## RuFeAl<sub>2</sub> in P4/mmm, #123
SevenNet-0 (machine-learned potential) results
mean atomic volume: 12.9 A^3/atom

## TiNbCuAl<sub>5</sub> in P4/mmm, #123, +2% (001) biaxial strain
r2SCAN results
mean atomic volume: 15.9 A^3/atom

## TaW in Cmmm
MACE-MPA-0 (machine-learned potential) results
mean atomic volume: 17.0 A^3/atom

## HfSnO<sub>4</sub> in Pmmn, #59
PBEsol results
mean atomic volume: 11.1 A^3/atom

## proustite silver thioarsenite, -1.2% (0001) biaxial strain
PBE results
mean atomic volume: 22.7 A^3/atom
lab value: unstrained Ag3AsS3 (R3c): volume 20.98 Å³/atom (diffraction)

## AuAlMn<sub>3</sub>O<sub>8</sub> in Cm, #8
PBEsol results
mean atomic volume: 10.3 A^3/atom

## LaBiSc2O6 in P-3m1
MACE-MPA-0 (machine-learned potential) results
mean atomic volume: 15.1 A^3/atom

## antimony trisulfide in R-3m, #166, +1% (0001) biaxial strain
PBE+D3(BJ) results
mean atomic volume: 23.8 A^3/atom
lab value: unstrained Sb2S3 (Pnma): volume 24.33 Å³/atom (225 K, diffraction)

## BiAlO<sub>3</sub> in R3m, #160
PBEsol results
mean atomic volume: 11.1 A^3/atom

## ordered AlP<sub>0.75</sub>Sb<sub>0.25</sub> in R3m, #160, under uniaxial strain of +1% in the [0001] direction
PBE results
mean atomic volume: 23.1 A^3/atom

## manganese(II) chloride in C2/m, #12
LDA results
mean atomic volume: 20.6 A^3/atom

## InGa<sub>2</sub>Al<sub>2</sub>Sb<sub>5</sub> in Cm, #8
PET-OMAD-S (machine-learned potential) results
mean atomic volume: 29.9 A^3/atom

## titanium disulfide in P-3m1, #164, -3% (0001) biaxial strain
GFN1-xTB (tight binding) results
remark: doubtful: it relaxed to a cell whose proportions differ from the given one's by over 8%
mean atomic volume: 16.6 A^3/atom
lab value: unstrained TiS2 (P-3m1): volume 18.96 Å³/atom (diffraction)

## Ga<sub>3</sub>Al<sub>3</sub>N<sub>4</sub>As<sub>2</sub> in Pmm2, #25
PBEsol results
mean atomic volume: 14.1 A^3/atom

## ordered GaP<sub>0.25</sub>As<sub>0.75</sub> in Pm, #6, at 1 gigapascals
GFN1-xTB (tight binding) results
mean atomic volume: 23.2 A^3/atom

## RuRb₂F₆ in P3̄m1, trigonal
SevenNet-0 (machine-learned potential) results
mean atomic volume: 17.4 A^3/atom

## Ge<sub>5</sub>Si<sub>6</sub> in C2/c, #15, at 6 gigapascals
PBEsol results
mean atomic volume: 16.5 A^3/atom

## LiBeAs in P63/mmc
r2SCAN results
mean atomic volume: 15.6 A^3/atom
lab value: LiBeAs (P4/nmm): volume 14.57 Å³/atom (diffraction)

## GaIn2AsSb2 in P3m1
LDA results
mean atomic volume: 29.3 A^3/atom

## CuMgS<sub>2</sub> in P-4m2, #115
LDA results
mean atomic volume: 19.4 A^3/atom

## Ge3Si3N8 in R-3m
PBE results
mean atomic volume: 9.3 A^3/atom

## HfZr3S8 in C2/m
PBE results
mean atomic volume: 20.4 A^3/atom

## BaNi2GeAs in C2/m, C2/m order with 56% unlike pairs
PBEsol results
mean atomic volume: 19.5 A^3/atom

## CaPbTe<sub>2</sub> in P4/mmm, #123, +0.8% (001) biaxial strain
PET-MAD-S 1.6 (machine-learned potential) results
mean atomic volume: 34.2 A^3/atom